fcc iron by PBE (remark: not the ground state) -> average volume per atom 10.5 Å3/atom; vs observed: volume = 11.58 Å³/atom (diffraction)
PdFe [P-6m2] by LAK -> average volume per atom 14.7 Å3/atom
Ga2NCl [P-6m2] by rVV10 -> average volume per atom 20.6 Å3/atom
tetragonal strontium zirconate by rigid-ion Morse (force field) -> average volume per atom 14.1 Å3/atom; vs observed: SrZrO3 (Pnma): volume = 13.79 Å³/atom (diffraction)
Zn4SnSiO8 [I-4], -1% biaxial strain in the (110) plane by PBEsol -> average volume per atom 12.2 Å3/atom
rock-salt barium sulfide, at 1 GPa by PET-OMat-S (machine-learned potential) -> average volume per atom 32.9 Å3/atom; vs observed: BaS (Fm-3m) at ambient pressure: volume = 32.58 Å³/atom (diffraction)
W4S7Se [P3m1] by PBE+D3(BJ) -> average volume per atom 17.7 Å3/atom
Y3CF5 [P-62m] by r²SCAN -> average volume per atom 14.4 Å3/atom
Sn2SSe [R-3m] by r²SCAN+rVV10 -> average volume per atom 25.4 Å3/atom
scandium aluminate (ScAlO3) [C2/m], ε_biax = -0.8% in the (001) plane by PBEsol -> average volume per atom 11.1 Å3/atom; vs observed: unstrained ScAlO3 (Pnma): volume = 9.30 Å³/atom (diffraction)
Sc2O3 [C2/m], at 4 GPa by AM05 -> average volume per atom 11.6 Å3/atom; vs observed: Sc2O3 (Ia-3) at ambient pressure: volume = 11.96 Å³/atom (diffraction)
In2GaP3 [P3m1] by PBE+D3(BJ) -> average volume per atom 24.0 Å3/atom